DFT results

We ran HSE on the (110) surface of Mg2AuSn (P4/mmm) (6.9 Å film) and found that its work function φ is 4.15 eV.
When the (100) surface of Ca2Cu3O5 (Cmmm) (7.7 Å film) is calculated with v2-sregTM, the work function φ is 4.60 eV.
When a (10-10)-oriented surface of trigonal Nb2C (diniobium carbide) (No. 164) (13.5 Å thick layer) is calculated with GGA-PBEsol, the work function φ is 3.36 eV.
We ran rVV10 on tetragonal CaGa2Al2 (100) (No. 129) (6.4 Å thick layer) and found that its work function φ is 4.17 eV.
We ran r²SCAN on the (110) surface of WPtAu (P4/nmm) (9.8 Å film) and found that its work function φ is 4.90 eV.
We ran TM on the (100) surface of IrCo2 (C2/m) (8.9 Å film) and found that its work function φ is 5.01 eV.
When orthorhombic Ta5Mo (010) (No. 65) (20.8 Å thick layer) is calculated with HISS, the work function φ is 5.05 eV.
When L21 TiNi2Sn (110) (4.3 Å thick layer) is calculated with HSE, the work function φ is 4.45 eV.
When B19 NbPt (100) (9.2 Å thick layer) is calculated with HSE, the work function φ is 4.67 eV.
When trigonal Hf2Ni4ZnIn (10-10) (No. 164) (10.8 Å thick layer) is calculated with GGA-PBEsol, the work function φ is 3.97 eV.
When tetragonal TmCo2B2C (100) (No. 139) (3.5 Å thick layer) is calculated with r²SCAN (remark: doubtful), the work function φ is 4.13 eV.
When monoclinic Y6CuSe3S2 (010) (No. 12) (11.9 Å thick layer) is calculated with HISS, the work function φ is 2.56 eV.
We ran optB86b-vdW on the (100) surface of CaFeC (P4/nmm) (12.0 Å film) and found that its work function φ is 3.54 eV.
We ran HSE on a two-dimensional crystal of monoclinic HfMoSn2Se8 (No. 12) (thickness 1 layer) (remark: not the ground state) and found that its work function φ is 6.21 eV.
In experiments on TiPt3 (Pm-3m), the work function is 5.02 eV (single crystal, (111) face, ultraviolet photoelectron spectroscopy). When tetragonal TiPt3 (100) (No. 139) (7.8 Å thick layer) is calculated with GGA-PBEsol, the work function φ is 4.92 eV.
We ran WC on tetragonal TaW2Mo (110) (No. 99) (4.5 Å thick layer) and found that its work function φ is 4.82 eV.
When a two-dimensional crystal of Ga2S2Te is calculated with rev-vdW-DF2, the work function φ is 5.40 eV.
We ran GGA-PBEsol on rhombohedral Sc4Ru2PdGa (11-20) (No. 166) (4.5 Å thick layer) and found that its work function φ is 3.41 eV.
When cubic TiCrIrZn (110) (No. 216) (8.5 Å thick layer) is calculated with GGA-PBEsol, the work function φ is 4.68 eV.
When trigonal Ru5Co3 (11-20) (No. 156) (4.0 Å thick layer) is calculated with r²SCAN (remark: doubtful), the work function φ is 4.33 eV.
When rhombohedral Mn2ZnC (11-20) (No. 166) (4.2 Å thick layer) is calculated with r²SCAN (remark: doubtful), the work function φ is 3.89 eV.
When the (100) surface of Co2N (Pnnm) (10.6 Å film) is calculated with GGA-PBEsol, the work function φ is 4.54 eV.
When hexagonal Y4ZnC2Bi (11-20) (No. 187) (5.4 Å thick layer) is calculated with r²SCAN, the work function φ is 3.17 eV.
When tetragonal ZrTi4Co (110) (No. 123) (6.3 Å thick layer) is calculated with GGA-PBEsol, the work function φ is 3.98 eV.